First-principles data

Calculations on Cs2Sn2Cl3Br3 (space group P4mm, tetragonal) (uniaxial strain ∥ [100]: +0.8%) with HSE06@PBE yield a calculated minimum direct band gap of 1.107 eV. Measurements on unstrained CsSnCl1.5Br1.5 (alloy, Pm-3m) find a band gap of 2.26 eV (diffuse reflectance).
Calculations on BeCd3S2Se2 (space group P3m1) (+1% biaxial strain in the (11-20) plane, other dimensions held) with GLLB-SC yield a calculated bandgap of 1.9 eV.
Calculations on TaW5N6 (space group Pm) (+1.6% biaxial strain in the (001) plane) with PET-OMat-S (machine-learned potential) yield a cell volume per atom of 11 Å³/atom.
With WC, we obtain for MnFeTi2O6 (space group R3) a net magnetic moment μ of 0.1 μB/atom.
With PBE, we obtain for PdNiGeSi (space group Pmn21, orthorhombic) (ε_biax = -1% in the (100) plane) a maximum distance from Pd to its first-shell neighbors of 2.831 Å and a strain along the (100) plane normal of 1.718 %.
With r2SCAN, we obtain for CdMnTiO4 (space group Imma, orthorhombic) a calculated lowest unoccupied minus highest occupied band energy on the Brillouin-zone sampling grid (can exceed the band gap, 0 if smaller than 0.1 eV) of 0.23 eV.
Calculations on SrRh2P2 (space group I4/mmm, tetragonal) with PBE yield a cell volume per atom of 19 Å³/atom.
With GW (G0W0 from PBE), we obtain for Na4Au2SbAs (space group Amm2, orthorhombic) a calculated bandgap of 0.5 eV.
Calculations on full-Heusler MnPd2Sb (uniaxial strain ∥ [001]: +1.6%) with PBEsol yield a volumetric mass density of 10.04 g/cc, an average nearest-neighbor distance of 2.756 Å, a distance from manganese to the closest atom in its first coordination shell of 2.756 Å, a maximum distance from Mn to its first-shell neighbors of 2.756 Å and an average transverse strain of -0.836 %.
With PBE, we obtain for Li2TaNbO6 (space group R-3, rhombohedral) (uniaxial strain ∥ [1-100]: -1.5%) a calculated bandgap of 2.8 eV.
With PET-OMat-S (machine-learned potential), we obtain for Al4P3As (space group Amm2) a lowest Γ-point phonon frequency excluding acoustic modes (imaginary reported as negative) of 81.61 cm^-1.
With r2SCAN, we obtain for ScLuAl2O6 (space group Pmma, orthorhombic) a calculated bandgap of 4.2 eV.
Calculations on Au2PbSnO4 (space group P-3m1, trigonal) with WC yield a cell volume per atom of 17 Å³/atom.
Calculations on zirconium orthosilicate (space group P21/c, monoclinic) with SevenNet-l3i5 (machine-learned potential) yield a ΔE_f of -2.8 eV atom⁻¹. Experiment gives ZrSiO4 (phase not stated) a formation enthalpy of -2033.4 kJ/mol (298 K).
With PET-OMat-S (machine-learned potential), we obtain for NaScF4 (space group Cmmm) (at 1 GPa) a cell volume per atom of 14 Å³/atom. When NaScF4 (P31) at ambient pressure is measured, the volume is 12.50 Å³/atom (293 K, diffraction).
With PBE+D3(BJ), we obtain for Sb2SSeI2 (space group Pmn21, orthorhombic) (uniaxial strain ∥ [010]: +2.4%) (remark: doubtful) a directionally averaged hole effective mass (harmonic mean) of 1.831 m0.
Calculations on fcc cobalt with MACE-MPA-0 (machine-learned potential) yield a longitudinal sound velocity v_l (polycrystalline) of 6.216 km s⁻¹, a S-wave velocity of the polycrystalline material of 3.428 km s⁻¹ and an elastic Debye temperature θ_D of 513.0 K. When it is measured, the Debye temperature is 410 K (cubic). When Co (P63/mmc) is measured, the transverse speed of sound is 3000 m/s. When Co (hcp, P63/mmc) is measured, the longitudinal speed of sound is 5730 m/s, or 5.73 km/s (293 K).
With PBEsol, we obtain for rutile cobalt difluoride (ε_biax = -3% in the (001) plane) a cell volume per atom of 11 Å³/atom. Measurements on unstrained CoF2 (P42/mnm) find a volume of 11.68 Å³/atom (diffraction).
Calculations on a two-dimensional (2D) nanosheet of Sn2BiPCl2 with r2SCAN yield a directionally averaged hole effective mass (harmonic mean) of 0.137 m0.
With PET-MAD-S 1.6 (machine-learned potential), we obtain for calcium hafnium sulfide (space group P3m1, trigonal) (remark: doubtful: it relaxed to a cell whose proportions differ from the given one's by over 8%) an elastic constant C11 of 78.03 GPa, an elastic constant C12 of 78.45 GPa, an elastic constant C13 of 55.87 GPa, an elastic constant C33 of 86.56 GPa and an elastic constant C44 of 38.80 GPa.
Calculations on AuGaTe2 (space group R-3m, rhombohedral) (at 4 GPa) with PBE yield a cell volume per atom of 24 Å³/atom.
Calculations on Ta2GaAl (space group Pmmm) (-0.75% biaxial strain in the (001) plane) with PBEsol yield a lattice parameter a of 2.788 Å, a lattice parameter b of 4.102 Å, a unit cell dimension c of 5.632 Å, a volumetric mass density of 11.82 g/cc, an average nearest-neighbor distance of 2.788 Å and a distance from aluminum to the closest atom in its first coordination shell of 2.788 Å.
With rev-vdW-DF2, we obtain for W2Mo2Se3Te5 (space group P3m1) (+0.8% biaxial strain in the (0001) plane) a cell volume per atom of 24 Å³/atom.
Calculations on Cd2Hg2SSeTe2 (space group Pmm2) with Stillinger-Weber (force field) yield a cell volume per atom of 30 Å³/atom.